Simulation summary

| Crystal | Space group | Functional | Remark | Result | observed |
|---|---|---|---|---|---|
| Sn12Nb | Cmmm | r2SCAN | the magnetic order is undecided | largest atomic moment 0.27 μB; magnetisation 0.00 T; size of the spin polarisation at Fermi level 0.0 %; lead of parallel spins over the best other order -3 meV per magnetic atom | - |
| VCaP2Se6 | R3 | r2SCAN+rVV10 | the magnetic order is undecided | largest atomic moment 2.41 μB; magnetisation 0.14 T; lead of parallel spins over the best other order 0.0 meV per magnetic atom | - |
| NpSeS | Cmcm | r2SCAN | the magnetic order is undecided | largest atomic moment 3.53 μB; magnetisation 0.61 T; size of the spin polarisation at Fermi level 91 %; lead of parallel spins over the best other order 2 meV per magnetic atom | - |
| beta-CoSO4 | - | r2SCAN+U+rVV10 | - | largest atomic moment 2.60 μB; magnetisation 0.00 T; lead of parallel spins over the best other order -6 meV per magnetic atom | ordered moment = 3.22 μB (for Co, 4.2 K, neutron diffraction) |
| CrCo2LiO4 | C2/c | r2SCAN+U | - | largest atomic moment 2.60 μB; magnetisation 1.43 T; lead of parallel spins over the best other order 9 meV per magnetic atom | - |
| Li6Cu2Zn3O8 | Pmm2 | r2SCAN | - | largest atomic moment 0.64 μB; magnetisation 0.00 T; lead of parallel spins over the best other order -3 meV per magnetic atom | - |
| GaAuCd2O4 | P-3m1 | PBE | - | largest atomic moment 0.09 μB; magnetisation 0.02 T; size of the spin polarisation at Fermi level 25 % | - |
| NiTl2F4 | I4/mmm | r2SCAN+U | - | largest atomic moment 1.73 μB; magnetisation 0.00 T; lead of parallel spins over the best other order -46.7 meV per magnetic atom | - |